Simulation summary

ordered Zr0.25Ti0.75Se2 (#115) by LDA → DOS near EF (about ±0.4 eV) 0.450 states/eV per atom
Sc2Ge3Te6 (#160), -1% equibiaxial strain in (0001) by rVV10 → DOS near EF (about ±0.4 eV) 0.240 states/eV per atom
NbTa6C7 (#166) by PBEsol → DOS near EF (about ±0.4 eV) 0.314 states/eV per atom
V3Nb2Ta2N7 (#12) by r2SCAN → DOS near EF (about ±0.4 eV) 0.522 states/eV per atom
ordered Ta0.5Nb0.5N (#187), P-6m2 configuration, 50% heteroatomic pairs by PBE → DOS near EF (about ±0.4 eV) 0.189 states/eV per atom
GeFe2O4 (#227), +2.4% equibiaxial strain in (110) by PBEsol → DOS near EF (about ±0.4 eV) 0.466 states/eV per atom, DOS spin polarization near EF -98.72 %, max. atomic spin moment ms 3.594 μB, direction-averaged in-plane stress σip (positive for tension) 5.582 GPa [lab value: GeFe2O4 (Fd-3m): ordered moment 4.05 μB (for Fe, the largest amplitude of a modulated moment, at 1.8 K, by neutron diffraction, on a powder)]
AlTi2Hf2N3 (#164), at 16 gigapascals by PBE → DOS near EF (about ±0.4 eV) 0.263 states/eV per atom
ReMo2TaS8 (#10), at 1.5 gigapascals by r2SCAN+rVV10 → DOS near EF (about ±0.4 eV) 0.531 states/eV per atom
Al3Hf3C5 (#194) by PBE → DOS near EF (about ±0.4 eV) 0.080 states/eV per atom
Zr3CN2 (#12) by LAK → DOS near EF (about ±0.4 eV) 0.264 states/eV per atom
fct PtCo, non-spin-polarized by PBEsol → DOS near EF (about ±0.4 eV) 2.090 states/eV per atom, total energy with respect to the ferromagnetically initialised solution 259.7 meV per Co atom
TaNBr (P3m1), at 4.5 GPa by LDA → DOS near EF (about ±0.4 eV) 0.400 states/eV per atom
Hf2Nb2Mo2C5 (Cm), +0.8% biaxial strain in the (001) plane by LDA → DOS near EF (about ±0.4 eV) 0.358 states/eV per atom
Sb4AlGaN3P3 (#156), lattice fixed to that of In4AlGaN3P3 by LDA → DOS near EF (about ±0.4 eV) 0.305 states/eV per atom
Ni8SiGe3 (P-6m2) by r2SCAN → DOS near EF (about ±0.4 eV) 0.537 states/eV per atom
Co11Ru (#25), -2% equibiaxial strain in (001) by PBE → DOS near EF (about ±0.4 eV) 1.089 states/eV per atom, DOS spin polarization near EF -31.54 %, max. atomic spin moment ms 1.693 μB, E_strain 11.11 meV/atom, direction-averaged in-plane stress σip (positive for tension) -8.415 GPa
Co2NiS4 (#227), -0.75% equibiaxial strain in (001) by PBEsol → DOS near EF (about ±0.4 eV) 0.512 states/eV per atom, E_strain 1.365 meV/atom, direction-averaged in-plane stress σip (positive for tension) -1.949 GPa
NaInO (#123) by PBE+D3 → DOS near EF (about ±0.4 eV) 0.228 states/eV per atom
AuLaBaSi3 (#38) by PBEsol → DOS near EF (about ±0.4 eV) 0.489 states/eV per atom
L10-ordered FePt by PBEsol (remark: not the ground state) → DOS near EF (about ±0.4 eV) 1.072 states/eV per atom, max. atomic spin moment ms 2.819 μB [lab value: ordered moment 2.8 μB (for Fe, by neutron diffraction, on a bulk sample)]
AsTaO2Se2 (Cmmm) by LDA → DOS near EF (about ±0.4 eV) 0.167 states/eV per atom
Li6CdIn5 (P3m1), -1.6% biaxial strain in the (0001) plane by PBEsol (remark: doubtful) → DOS near EF (about ±0.4 eV) 0.138 states/eV per atom
V2YLaO6 (#31), shear strain of +4.5% between the [001] and [100] directions by PBEsol → DOS near EF (about ±0.4 eV) 0.481 states/eV per atom, DOS spin polarization near EF 93.99 %, max. atomic spin moment ms 1.747 μB, E_strain 5.306 meV/atom, shear stress τ 3.307 GPa
Ni3La (#166) by PBEsol (remark: doubtful) → DOS near EF (about ±0.4 eV) 0.820 states/eV per atom
NbHfN2 (#10) by AM05 → DOS near EF (about ±0.4 eV) 0.428 states/eV per atom
SiC (#156) by PBEsol → DOS near EF (about ±0.4 eV) 0.086 states/eV per atom
NbSeS (#187) by optB86b-vdW (remark: doubtful) → DOS near EF (about ±0.4 eV) 0.701 states/eV per atom
Ti3Hf4N7 (#12), -2% [010] uniaxial strain by LDA → DOS near EF (about ±0.4 eV) 0.358 states/eV per atom
B2 AgMg by WC → DOS near EF (about ±0.4 eV) 0.286 states/eV per atom
Ti4MoN3 (P63/mmc) by PBEsol → DOS near EF (about ±0.4 eV) 0.597 states/eV per atom
InCuO (Cmme) by PBE → DOS near EF (about ±0.4 eV) 0.141 states/eV per atom
Al5Ir (#167), +1.6% biaxial (0001) strain at constant perpendicular cell length by RPBE → DOS near EF (about ±0.4 eV) 0.450 states/eV per atom, E_strain 7.770 meV/atom, direction-averaged in-plane stress σip (positive for tension) 4.781 GPa